quartz-type gallium(III) phosphate by PBE0@PBE → calculated min. direct gap 7.211 eV [lab value: band gap 7.1 eV]
rhombohedral BiFeO3 (R3c), +2% uniaxial strain along [0001] by r2SCANh → calculated min. direct gap 3.058 eV, largest local magnetic moment (spin contribution) 4.072 μB [lab value: unstrained BiFeO3 (perovskite, R3c): ordered moment 3.7 μB (for Fe, neutron diffraction)]